Simulation summary

## Pd$_4$Al$_3$Ga$_3$ in P2/c, monoclinic
PBEsol results
energy of formation: -0.67 eV/atom

## Nb$_3$B$_2$ in P4/mbm, tetragonal, uniaxial strain ε = +1% along [110]
PET-MAD-S 1.6 (machine-learned potential) results
volume: 12.8 Å³/atom

## B2 FeAl
HISS results
computed band gap: 0.00 eV
expt.: band gap 0 eV (metallic, no gap)

## Fe5PtNi6 in Cmmm
PBEsol results
net moment: 1.45 μB/atom

## CrCoCuSn in P4/nmm
MS1 results
density of states within about 0.2 eV of the Fermi level: 0.568 states/eV per atom
spin polarisation near the Fermi level: 38.68 %
largest spin moment on one atom: 3.125 μB

## kesterite Cu$_2$ZnSiS$_4$
PBEsol results
shear modulus (Hill average): 37.55 GPa
Young's modulus (Hill average): 98.96 GPa
elastic constant C11: 122.5 GPa
elastic constant C12: 73.03 GPa
elastic constant C13: 75.16 GPa

## La$_4$Y$_2$C$_3$Se$_3$ in C2/m, monoclinic
vdW-DF3-opt1 results
remark: doubtful: it includes the strain energy of another functional's geometry
energy of formation: -1.12 eV/atom

## Zn2Ta3O8 in C2/m
MS-PBEl results
remark: doubtful: it includes the strain energy of another functional's geometry
energy of formation: -1.99 eV/atom

## C$_3$Si$_3$N$_8$ in P-6, hexagonal
PBEsol+D3 results
computed smallest direct gap: 2.431 eV

## LaScAl2O6 in P-3m1
QSGW results
onset of strong absorption (10 per μm): 7.118 eV
reflectance at 589 nm: 8.452 %
refractive index at 589 nm: 1.820
extinction coefficient at 589 nm: 0.000
refractive index at 193 nm: 2.104
extinction coefficient at 193 nm: 0.000

## Sr$_4$Sn$_3$Si in Pmm2, orthorhombic, uniaxial strain ε = -1.5% along [001]
TM results
density of states within about 0.2 eV of the Fermi level: 0.434 states/eV per atom

## TaMo$_2$ in Fd-3m, cubic
optB88-vdW results
energy of formation: 0.06 eV/atom

## CrGaB$_2$O$_6$ in R-3, rhombohedral, uniaxial strain ε = +1.5% along [0001]
PBEsol results
mean transverse strain: -0.305 %

## Mo$_2$ZrSnS$_8$ in P2/m, monoclinic
rev-vdW-DF2 results
energy of formation: -0.87 eV/atom

## V$_2$GaC in P6$_3$/mmc, hexagonal
LDA results
density of states within about 0.2 eV of the Fermi level: 0.582 states/eV per atom

## BeCd$_5$O$_6$ in P3m1, trigonal
HSE06 results
density: 6.152 g/cm³
mean distance to the nearest neighbour: 2.056 Å
lattice constant a: 3.484 Å
lattice constant c: 17.13 Å
mean distance from the O site to its first shell of neighbours: 2.136 Å

## NaLi$_3$ZrSe$_2$S$_2$ in Cmm2, orthorhombic
PBEsol results
remark: doubtful
hole mass (harmonic mean over directions): 1.770 m_e

## Pb$_3$ZrHf$_2$O$_9$ in Cm, monoclinic
LAK results
remark: doubtful: it includes the strain energy of another functional's geometry
energy of formation: -2.92 eV/atom

## RuFeP$_2$ in P2$_1$/m, monoclinic
r2SCAN-L results
density of states within about 0.2 eV of the Fermi level: 0.358 states/eV per atom
spin polarisation near the Fermi level: -24.45 %
largest spin moment on one atom: 0.462 μB

## Cd$_3$Be$_5$S$_4$Se$_4$ in P3m1, trigonal
MACE-MPA-0 (machine-learned potential) results
lowest optical phonon at the zone centre (negative if imaginary): 16.02 cm⁻¹

## Cr$_6$GaGe in Pm-3, cubic, biaxially strained by +2.4% in the (001) plane, cell otherwise fixed
r²SCAN results
mean distance to the nearest neighbour: 2.348 Å
shortest distance from Ge to its first shell of neighbours: 2.558 Å
longest distance from Ge to its first shell of neighbours: 2.589 Å

## MnZnGa$_4$O$_8$ in F-43m, cubic, +2% (111) biaxial strain
HSE06 results
computed band gap: 2.63 eV

## MnCo$_2$Al$_3$ in P4/mmm, tetragonal
r²SCAN results
remark: doubtful: the cell isn't fully relaxed
volume: 12.0 Å³/atom

## anorpiment (As$_2$S$_3$), at 2 gigapascals
mTASK results
hole mass (harmonic mean over directions): 1.107 m_e
median energy of the optical transitions: 6.386 eV

## 6H-ZnS
PBEsol results
lattice constant a: 3.788 Å
lattice constant c: 18.58 Å
density: 4.205 g/cm³
mean distance to the nearest neighbour: 2.320 Å
expt.: a = 3.82, c = 18.72 Å (6H), density 4.099 g/cm³ (6H)

## ScRuZn$_5$ in P4/mmm, tetragonal, -2.4% (001) biaxial strain
MS-PBEl results
remark: doubtful: the differences between the cells may be largely numerical noise or rounding
energy relative to the unstrained cell: 5.285 meV/atom
mean in-plane stress, positive in tension: -2.038 GPa

## ZrTiGe2O8 in I-4, +2.4% biaxial strain in the (001) plane, other dimensions held
optB86b-vdW results
hole mass (harmonic mean over directions): 0.987 m_e

## Nb2CoZn in P4/mmm
LDA results
remark: doubtful: it includes the strain energy of another functional's geometry
energy of formation: -0.07 eV/atom

## K$_2$NbCl$_2$Br$_4$ in C2/m, monoclinic, at 1 gigapascals
PBEsol+DMFT results
largest lasting moment of a d shell in the paramagnet: 0.929 μB
largest instantaneous moment of a d shell: 1.651 μB

## Sb4Te3 in R-3m, +3.6% shear strain between [11-20] and [0001]
r²SCAN results
mean distance to the nearest neighbour: 3.002 Å
shortest distance from Sb to its first shell of neighbours: 2.920 Å
longest distance from Sb to its first shell of neighbours: 3.185 Å

## Ti4TaAl5 in P4/mmm
SCAN results
density of states within about 0.2 eV of the Fermi level: 0.704 states/eV per atom

## rocksalt UAs
MACE-MPA-0 (machine-learned potential) results
bulk modulus: 90 GPa
expt.: bulk modulus 90 GPa